Simulation summary

Task: estimate the revPBE result for 2H-silicon carbide in No. 186.
Answer: V/N 10.7 Å3/atom
Experimentally, SiC (P63mc) has a volume of 10.34 Å³/atom (diffraction).

Q: What does optB88-vdW give for Ga2NP in No. 187?
A: The V/N is 20.7 Å3/atom.